DFT results

Compound  Symmetry  System  Theory  Result  experiment
La2MoO6  I41/acd  -  r2SCAN's bands fitted to HSE06's (with spin-orbit coupling)  Eg used (HSE06+SOC) 4.00 eV  -
LuS  #187  -  DFT (r2SCAN)  spin polarization P of the electric current (P < 0 for minority spin) 1 %; minimum directional plasma frequency 2.92 eV; largest principal plasma frequency 3.19 eV; ρλ product 29.8 10⁻¹⁶ Ω m²; ρλ along the best axis 26.7 10⁻¹⁶ Ω m²; (ρλ)_max (worst axis) 31.6 10⁻¹⁶ Ω m²  -
SrZn₂N₂  #164  -  r2SCANh  calculated electronic band gap 1.60 eV  band gap 1.6 eV (powder)
BeB₂O₄  #7  -  DFT (r2SCAN)  mass density 3.20 g cm⁻³; formation energy ΔEcp relative to the most competing phases 37 meV atom⁻¹; cohesive energy per atom 6.60 eV atom⁻¹  -
K₂Pd₃Te₄  #70  temperature: 300  Boltzmann equation in the hybrid HSE06  average κL at 300 K (HSE06, BTE) 0.36 W/m·K; phonon thermal conductivity κph in the direction where it is lowest, from the Boltzmann equation with HSE06 at 300 K 0.18 W/m·K; κL anisotropy (max/min) at 300 K from the HSE06 phonon BTE 2.65; mean ratio of phonon linewidth to phonon frequency at 300 K from the Boltzmann equation with HSE06 force constants 7.40 %; relative coherence contribution to the lattice thermal conductivity at 300 K (BTE, HSE06) 26.00 %  -
K2Cu4Si3Te9  Im-3  -  hybrid DFT (HSE06)  calculated electronic band gap 0.51 eV  -
CaTa₂O₆  #62  temperature: 300  hybrid DFT (HSE06)  lattice thermal cond. κ_latt ∥ c (T = 300 K, HSE06, Boltzmann eq.) 3.32 W/m·K  -
BeScAlTiO₆  #33  -  DFT (r2SCAN)  calculated electronic band gap 3.90 eV  -
NbWO₄  #109  -  optB86b-vdW  net magnetic moment μ 0.00 Bohr magnetons per atom  -
Zn₄Te₃S  #31  -  r2SCANh  cell volume per atom 26.1 A^3/atom  -
CaGeSe₂  #6  -  r2SCAN+rVV10  lattice thermal conductivity κa at 300 K from r2SCAN BTE calculations 3.85 W/m·K; κ_lat,b (300 K, BTE, r2SCAN) 5.63 W/m·K; lattice thermal conductivity along [001] at 300 K obtained by solving the BTE with r2SCAN force constants 3.85 W/m·K; phonon mean free path at which the normalized cumulative κL reaches 0.5 (BTE with r2SCAN, T = 300 K) 13.9 nm; direction-averaged phonon thermal conductivity of the isotopically pure crystal at 300 K from the Boltzmann transport equation with r2SCAN 4.56 W/m·K; four-phonon contribution to the total scattering rate of heat-carrying phonons at 300 K (BTE, r2SCAN) 9.1 %  -
MgGe₂Te₂  #164  -  r2SCAN+rVV10  cell volume per atom 27.9 A^3/atom  -